| Compound | Space group | Case | observed | Theory | Remark | Result |
|---|---|---|---|---|---|---|
| Nb2Cr2C3 | R-3m | - | - | r²SCAN | - | energy of formation -0.34 eV per atom |
| LaAl12 (100) | I4/mmm | - | - | r²SCAN | - | surface energy 0.94 J/m² |
| Ir3Al4 | R-3m | - | - | r²SCAN | - | root-mean-square Fermi velocity 5.83 10⁵ m/s; plasma frequency along a 5.87 eV; plasma frequency along b 5.87 eV; plasma frequency along c 3.51 eV |
| AgAuTe2Se2 | P2/c | - | - | r2SCAN+rVV10 | - | shear modulus 19 GPa; Young's modulus 49 GPa |
| Ag2HgSiSe4 (001) | I-42m | - | - | r²SCAN | - | ionization potential 5.07 eV |
| BaAs2O6 | C2/c | - | - | HSE06 with spin-orbit coupling where it matters, at 300 K | - | density-of-states mass of the electrons in HSE06 0.50 mₑ |
| CsAlSe2 | C2/c | (010) surface | - | r2SCAN+rVV10 | - | surface energy 0.17 J/m² |
| CoSn | P63/mmc | elements: metals | - | r²SCAN | - | energy of the cheapest swap of two unlike atoms 2.34 eV |
| cubic perovskite lead hafnium oxide | - | - | PbHfO3 (Pbam): volume = 14.10 Å³/atom (100 K, diffraction) | r2SCAN+rVV10 | - | volume 14.0 Å³ per atom |
| Ag2HgGeTe4 | I-4 | - | - | HSE06+D3 | - | volume 30.6 Å³ per atom |
| Au3SnP7 | P21/m | - | - | G0W0@r2SCAN | - | calculated band gap by G0W0 0.34 eV |
| MgBe8Cd7Ge16P32 (121) | I-4 | - | - | r²SCAN | - | surface energy 0.83 J/m² |
| Rb2S3 | Cmc21 | (110) surface | - | the study of adsorption in HSE06 (starting from r2SCAN+rVV10's structures) | - | adsorption energy of H by HSE06 0.28 eV |
| L12 TiIr3 | Pm-3m | (211) surface | - | r²SCAN | - | work function 4.65 eV |
| Cu8Ga7RhO16 | P1 | - | - | r²SCAN | the magnetic order is undecided | net moment 0.06 μB per atom |
| Sr2AgCd | Amm2 | (001) surface | - | r2SCAN+rVV10 | - | adsorption energy of CO by the try's functional -0.94 eV |
| Zn2InSbO6 | R3 | - | - | HSE | - | volume 11.3 Å³ per atom |
| Nb7Te6 | P-1 | - | - | r²SCAN | - | density 7.59 g/cm³; energy above competing phases 1 meV/atom; cohesive energy 4.99 eV/atom; states at Fermi level 0.44 per eV per atom |
| TbCl2F | C2/c | - | - | r²SCAN | - | mean electron mass 1.83 electron masses |
| dizinc stannate | P4122 | - | - | G0W0@r2SCAN, before the exciton | - | calculated band gap by G0W0, before the exciton 3.71 eV |
| cubic perovskite strontium cobaltate (211) | - | - | - | r²SCAN | - | work function 5.65 eV |
| HfZrN2 | R-3m | interstitial C | - | r²SCAN | with one N atom pushed out of its site | binding energy of one added C atom -3.88 eV; volume that one added C atom takes up 11.3 Å³ |
| Ag3ScCl6 (0001) | R-3 | atoms: as cut | - | r2SCAN+rVV10 | - | semilocal ionisation energy 4.99 eV; semilocal electron affinity 1.93 eV |
| In2GeSe4 | C2/m | - | - | HSE | - | calculated least direct gap 1.06 eV |
| Dy3Au3Sb4 | I-43d | - | - | r²SCAN | 4f moments left out | net moment 0.00 μB per atom |
| BaNb7O9 | P4/mmm | - | - | r²SCAN | - | bulk modulus 216 GPa |
| Fe13Ga3 | Pm-3m | - | - | r²SCAN | - | density 8.06 g/cm³; energy above competing phases 23 meV/atom; cohesive energy 4.40 eV/atom; states at Fermi level 0.63 per eV per atom |
| VCoPt2 | P4/mmm | - | - | r²SCAN | - | energy of formation -0.43 eV per atom |
| La8Ir24Ga15Al | Cmm2 | (021) surface | - | r²SCAN | - | surface energy 1.75 J/m² |
| Cs3Au2Br11 | P21/c | - | - | r2SCAN+rVV10 | - | net moment 0.00 μB per atom |
| La2Mn2Ge2N | C2/m | - | - | r²SCAN | - | energy of formation -0.91 eV per atom |
| Zr3ZnGa3 (312) | C2/m | - | - | r²SCAN | - | work function 4.03 eV |